Computed values

Calculations on BeZnSe2 (Pmc21) with HSE yield an atomic volume of 20 A^3/atom.
With PET-OMAD-S+D3(BJ) (machine-learned potential), we obtain for wurtzite BP ((10-10) biaxial strain, ε = +1.5%) an atomic volume of 12 A^3/atom. Measurements on unstrained BP (F-43m) find a volume of 11.77 Å³/atom (diffraction).
Calculations on rhombohedral Cd4BeTe5 (R3m, rhombohedral) with r²SCANh+SOC yield an atomic volume of 33 A^3/atom.
With r²SCAN+rVV10, we obtain for 3R-WS2 (R3m, rhombohedral) an atomic volume of 18 A^3/atom. Experimentally, it has a volume of 17.74 Å³/atom (diffraction).
Calculations on monoclinic AlIn3P2Sb2 (Cm, monoclinic) with r²SCAN+SOC yield an atomic volume of 28 A^3/atom.
Calculations on Rh2ZnAl (Fm-3m) (-1% uniaxial strain along [001]) with r²SCAN yield an atomic volume of 13 A^3/atom.
Calculations on cubic Rb2MgCdF6 (Fm-3m, cubic) with mBEEF yield an atomic volume of 16 A^3/atom.
Calculations on rhombohedral TaWVC3 (R3, rhombohedral) with r²SCAN yield an atomic volume of 10 A^3/atom.